Calculated properties

- Nb3AlCN3 (Pmm2, No. 25): DFT-PBE formation energy from the elements -0.82 eV/atom
- TiNi2Al3 intermetallic (P-3m1, No. 164), (10-10) surface, 9.7 Å thick film: DFT-PBEsol electronic DOS in a window of about ±0.2 eV centered on the Fermi energy 0.730 states/eV per atom
- CrSiTe3 (R-3): rev-vdW-DF2 theoretical largest energy gap near the Fermi level 0.404 eV, theoretical E_LUMO − E_HOMO 0.404 eV [observed: band gap 0.4 eV (layered rhombohedral R-3, single crystal, 300 K, UV-visible absorption)]
- AuAsO4 (C2/c, No. 15), Va_Au^× center, periodic cell with 36 atoms: DFT-PBE total magnetization of the cell 2.966 μB, highest spin moment of any atom 0.444 μB
- NbMo2 intermetallic, (10-10) surface slab, ≈12-Å-thick layer, film plane {211} in the underlying cubic frame, outermost Mo exchanged for Re: DFT-PBEsol (remark: doubtful) electronic DOS in a window of about ±0.2 eV centered on the Fermi energy 0.788 states/eV per atom
- zinc-blende CdTe (F-43m), (110) surface, 13.8 Å film: PW91 (remark: doubtful: it includes the strain energy of another functional's geometry) specific surface energy 0.21 J m⁻²
- potassium lead phosphide K2PbP3 (R-3m, No. 166): r2SCAN+rVV10 (remark: doubtful) electronic DOS in a window of about ±0.4 eV centered on the Fermi energy 0.303 states/eV per atom
- platinum palladium nickel silicide Pt3Pd2Ni3Si4 (Pm, No. 6), As_Si center (next to 2 Ni, 1 Pd and 4 Pt), on 1 of 8 sublattice sites: DFT-r2SCAN substitution energy 1.25 eV